AlF3 [Pm-3m], started as R32 by DFT-PBE => calculated minimum vertical band gap 8.236 eV [experimental value: AlF3 (R-3c): band gap 11.0 eV (approximate value)]
HfZr₂TiO₈ [Amm2] by LAK => calculated Eg 3.23 eV
NbO₂ [Pbca], -2% (001) biaxial strain by DFT-PBE => average volume per atom 10.7 Å3/atom [experimental value: unstrained NbO2 (I41/a): volume 11.59 Å³/atom (diffraction)]
SeS₂ [C2] by GW (G0W0 from PBE) => calculated minimum vertical band gap 2.435 eV
MgPb [Pmma], ε_[010] = +2%, uniaxial by EAM (force field) (remark: doubtful: it relaxed to a cell whose proportions differ from the given one's by over 8%) => energy difference ΔE with respect to the unstrained lattice 1.003 meV atom⁻¹, tension-positive uniaxial stress 0.598 GPa
MgPbO2 [P4mm] by PBE0@PBE => calculated Eg 3.35 eV
LiCuH₂ [P6₃/mmc] by DFT (LDA) (remark: doubtful: it includes the strain energy of another functional's geometry) => E − E(P4/mmm) 76.56 meV atom⁻¹
Ba₂PbSnO₆ [P4/mmm] by DFT-PBE (remark: without LO-TO splitting) => highest phonon wavenumber at q = 0 (without LO–TO splitting) 642 cm^-1
WMo₂N₃ [P3̄m1], ε_[11̄00] = -1%, uniaxial by DFT-PBEsol => mean density of states in a window of roughly ±0.4 eV centred on EF 0.452 states/eV per atom, energy difference ΔE with respect to the unstrained lattice 1.702 meV atom⁻¹, tension-positive uniaxial stress -5.435 GPa
ZnN₂H₄Se [P2₁], at the lattice parameters of ZnN₂H₄Te by PET-OMAD-S (machine-learned potential) => min. optical phonon freq. at Γ (imag. as negative) 53.82 cm^-1
Cu2AsCl [P3m1] by DFT-PBEsol => mean density of states in a window of roughly ±0.2 eV centred on EF 0.375 states/eV per atom, average Fermi velocity 4.986 10⁵ m/s
GeCrTe₃, 2D sheet by TPSS => calculated Eg 0.40 eV
B2 NiAl by rev-vdW-DF2 => average volume per atom 12.0 Å3/atom [experimental value: volume 11.96 Å³/atom (diffraction)]
pilsenite (Bi4Te3) [R-3m] by SevenNet-0+D3(BJ) (machine-learned potential) => average volume per atom 33.9 Å3/atom [experimental value: volume 34.22 Å³/atom (diffraction)]
ZrW3Si4 [Pmm2] by DFT-PBEsol => lattice constant a 3.098 angstrom, b lattice parameter 7.625 angstrom, unit-cell edge length c 5.182 angstrom, theoretical density 10.24 g/cm³, mean NN distance 2.542 angstrom, shortest W–neighbor distance in the first coordination shell 2.484 angstrom
Li₂GeWO₆ [R3̄], +1.2% (101̄0) biaxial strain by DFT (LDA) => energy difference ΔE with respect to the unstrained lattice 3.162 meV atom⁻¹, average in-plane normal stress (+ tensile, − compressive) 4.427 GPa
InAl2Bi3 [P3m1] by PET-MAD-S 1.6 (machine-learned potential) => heat of formation -0.02 eV per atom
ordered Sn₀.₁₂₅Si₀.₈₇₅ [R3] by GFN1-xTB (tight binding) => average volume per atom 20.5 Å3/atom
FeCoB₂ [P2₁/m], [001] axis strained by +4.5%, remaining dimensions unchanged by DFT-PBEsol => total magnetic moment per atom 0.29 μ_B/atom
PtPdSi [P6̄2m], -1.5% (0001) biaxial strain by SevenNet-l3i5 (machine-learned potential) (remark: without LO-TO splitting) => highest phonon wavenumber at q = 0 (without LO–TO splitting) 369 cm^-1
InGaAsSb [I4̄m2] by DFT-PBE => theoretical density 5.314 g/cm³, mean NN distance 2.619 angstrom, lattice constant a 8.750 angstrom, unit-cell edge length c 12.45 angstrom
CuAu-I ordered In₀.₅Ga₀.₅As [P4̄m2] by vdW-DF2 => E − E(P3m1) -22.36 meV atom⁻¹
Sc₅AlN₆ [C2/m], ε_biax = +1.6% in the (001) plane, all other strains zero by DFT-PBE => mean NN distance 2.214 angstrom, shortest Sc–neighbor distance in the first coordination shell 2.219 angstrom, longest center-to-vertex distance in the Sc coordination polyhedron 2.302 angstrom
LiCdAuSn [F4̄3m], at the lattice parameters of LiMgAuSn by DFT-r2SCAN => calculated Eg 0.00 eV
simple cubic Si, pressure: 10 GPa by GFN1-xTB (tight binding) => bulk modulus B 162 GPa [experimental value: Si (diamond, Fd-3m) at ambient pressure: bulk modulus 99 GPa]
HfV₃O₈ [Immm] by DFT-r2SCAN => average volume per atom 10.4 Å3/atom
Ni₃Fe [R3̄m], ε_[0001] = -1.2%, uniaxial by DFT-PBEsol => lattice constant a 2.467 angstrom, unit-cell edge length c 23.89 angstrom, theoretical density 9.175 g/cm³, mean NN distance 2.447 angstrom, shortest Fe–neighbor distance in the first coordination shell 2.447 angstrom, longest center-to-vertex distance in the Fe coordination polyhedron 2.467 angstrom
Sc2GaAlN4 [Imm2] by DFT-HSE06 (remark: doubtful: it includes the strain energy of another functional's geometry) => energy difference ΔE with respect to the P4/mmm ordered configuration -29.03 meV atom⁻¹
full-Heusler NbFe₂Al by DFT-r2SCAN => bulk modulus B 229 GPa
BiSbS₃, 2D sheet, biaxial in-plane strain ε = +0.8% by PET-MAD-S 1.6 (machine-learned potential) => energy difference ΔE with respect to the unstrained lattice 0.553 meV atom⁻¹, mean in-plane 2D stress (positive = tensile) 0.387 N/m
YNbO₄ [I4̄m2], ε_[110] = +1%, uniaxial by DFT-PBEsol => average transverse strain -0.424 %
RhCuAl2 [Fm-3m] by AM05 => average volume per atom 13.2 Å3/atom